First-principles data

We ran PET-MAD-S 1.6 (machine-learned potential) on SrPb3Po4 (Pm-3m, No. 221) and found that its longitudinal speed of sound in a polycrystal is 2.440 km/s, its transverse speed of sound in a polycrystal is 1.090 km/s and its elastic Debye temperature is 109.1 K.

When FeCoPtPd (Pmmm) is calculated with DFT (r2SCAN), the net magnetic moment is 1.5 μB/atom.

We ran DFT (r2SCAN) on ScNiAl2 (Cmcm) (+3.6% uniaxial strain along [100]) and found that its reflectance at 589 nm is 54.12 %, its refractive index at 589 nm is 3.018, its extinction coefficient at 589 nm is 3.189, its refractive index at 193 nm is 1.325 and its extinction coefficient at 193 nm is 2.476.

When C2H10N2OTe3W (P21/c, No. 14) is calculated with rVV10, the lowest optical phonon at the zone centre (negative if imaginary) is 27.05 cm⁻¹.

When C16H4Cl4N4 (P-1, No. 2) (external pressure of 1 GPa) is calculated with rVV10, the computed band gap is 1.5 eV.

When Co2VSi2 (I4/mmm) (on the lattice of Co2ZrSi2) is calculated with WC, the density of states within about 0.2 eV of the Fermi level is 1.048 states/eV per atom, the spin polarisation near the Fermi level is 42.83 % and the largest spin moment on one atom is 1.142 μB.

We ran hybrid DFT (HSE06) on FeCo8 (I4/mmm, No. 139) (under uniaxial strain of +1% in the [110] direction) and found that its net magnetic moment is 2.0 μB/atom.

We ran DFT-PBEsol on CaZnAs (C2/m, No. 12) and found that its hole mass (harmonic mean over directions) is 0.650 m_e, its shear modulus (Hill average) is 27.00 GPa, its Young's modulus (Hill average) is 69.79 GPa, its Poisson's ratio (Hill average) is 0.293 and its longitudinal speed of sound in a polycrystal is 4.509 km/s.

We ran SevenNet-0 (machine-learned potential) on KMnC3N3 (Fm-3m, No. 225) and found that its lowest optical phonon at the zone centre (negative if imaginary) is -35.33 cm⁻¹.

When VInSbF6 (P3, No. 143) (magnetic configuration: parallel) is calculated with DFT (LDA), the largest spin moment on one atom is 2.281 μB.

We ran PBEsol+DMFT on V2GaS4 (I41/amd) (-1% uniaxial strain along [110]) and found that its largest lasting moment of a d shell in the paramagnet is 2.346 μB and its largest instantaneous moment of a d shell is 2.663 μB.

As measured, unstrained Ni (fcc, Fm-3m) has a density of 8.91 g/cm³ (298 K). We ran DFT-PBEsol on gamma-nickel ((110) in-plane biaxial strain of +0.5%) and found that its density is 9.341 g/cm³, its mean distance to the nearest neighbour is 2.439 Å, its shortest distance from Ni to its first shell of neighbours is 2.439 Å, its longest distance from Ni to its first shell of neighbours is 2.460 Å and its strain normal to the (110) plane is -0.354 %.

When Pb4SnSe2Te3 (Imm2, No. 44) ((010) in-plane biaxial strain of +3%) is calculated with DFT-PBEsol, the mean electron effective mass is 0.13 m_e.

As measured, AlAs (F-43m) has a band gap of 2.17 eV (300 K). When aluminum arsenide (AlAs) (Cmcm, No. 63) is calculated with DFT (LDA), the computed band gap is 0.0 eV.

We ran r2SCAN+rVV10 on C4H2N2S4 (P21/c, No. 14) (external pressure of 4.5 GPa) and found that its volume is 12 Å³/atom.

We ran DFT (r2SCAN) on Mg2SiGeO6 (P1, No. 1) (under uniaxial strain of +1.5% in the [001] direction) and found that its volume is 11 Å³/atom.

We ran PET-OMAD-S (machine-learned potential) on BaAg2GeS4 (I222, No. 23) and found that its formation energy is -0.8 eV/atom.

We ran DFT (r2SCAN) on BaSF (C2/m, No. 12) (remark: doubtful) and found that its hole mass (harmonic mean over directions) is 2.686 m_e.

We ran DFT (LDA) on KBaP (F-43m, No. 216) and found that its lowest optical phonon at the zone centre (negative if imaginary) is 122.1 cm⁻¹.

When SrMg2Ti2O7 (P1, No. 1) (ordered Cm structure with 67% unlike-atom pairs) is calculated with hybrid DFT (HSE06), the density is 4.200 g/cm³ and the mean distance to the nearest neighbour is 1.942 Å.

We ran PET-OMat-S (machine-learned potential) on Cu2ZrTe3 (Imm2) (at 2 GPa) and found that its volume is 28 Å³/atom.

Experiment gives unstrained Ni3Sn (P63/mmc) a band gap of 0 eV (metallic, no gap). We ran HSEsol on L12 Ni3Sn ((001) in-plane biaxial strain of +1%) and found that its computed band gap is 0.0 eV.

We ran DFT-PBEsol on primitive-mixed CuAu CZTS and found that its computed band gap is 0.0 eV.

When Ti2As (Pnma, No. 62) is calculated with DFT (r2SCAN), the formation energy is -0.9 eV/atom.

We ran HISS on CrCo2Ir2ZnGa2 (P4mm, No. 99) and found that its net magnetic moment is 1.0 μB/atom.

When Al2SbBi (R-3m, No. 166) is calculated with optB88-vdW (remark: doubtful: it includes the strain energy of another functional's geometry), the formation energy is 0.1 eV/atom.

When Al4B3P7 (Imm2, No. 44) is calculated with DFT (r2SCAN), the volume is 16 Å³/atom.

We ran DFT-PBEsol on TiNiCu4Al2 (Pmmm, No. 47) and found that its lowest optical phonon at the zone centre (negative if imaginary) is 96.37 cm⁻¹.

We ran DFT (LDA) on Ge4SSe3 (Cmmm) (remark: doubtful: it includes the strain energy of another functional's geometry) and found that its formation energy is -0.2 eV/atom.

We ran DFT-PBEsol on La12PdAuIn4 (P-62m) (-2.25% biaxial strain in the (0001) plane, other dimensions held) and found that its density of states within about 0.4 eV of the Fermi level is 1.126 states/eV per atom, its energy relative to the unstrained cell is 10.87 meV/atom and its mean in-plane stress, positive in tension is -2.776 GPa.

We ran PET-OMAD-S (machine-learned potential) on Ba2ZnN2 (I4/mmm, No. 139) and found that its formation energy is -0.5 eV/atom.

We ran rev-vdW-DF2+SOC on H2Mn2O3 (P-3m1) (remark: not the ground state) and found that its net magnetic moment is 1.4 μB/atom.